Calculated properties

1. monoclinic HfSnO$_{4}$ (P2$_{1}$/m, No. 11), (010) plane strained biaxially by -0.5%: DFT-PBEsol volume 11 Å³/atom
2. monoclinic B$_{3}$N$_{2}$P (Cm, No. 8), uniaxial [010] strain of +1.2%: DFT-PBEsol calculated band gap 1.2 eV
3. rhombohedral copper aluminum dioxide (CuAlO$_{2}$) (R3m, No. 160): MACE-MPA-0 (machine-learned potential) (remark: without LO-TO splitting) highest zone-center phonon 782 cm-1 [experiment: CuAlO2 (rhombohedral delafossite, R-3m): highest zone-centre phonon = 767.2 cm⁻¹ (Raman spectroscopy)]
4. C11b niobium disilicide, (001) plane strained biaxially by +1%: DFT-r2SCAN lowest optical phonon at the zone centre (negative if imaginary) 245.9 cm⁻¹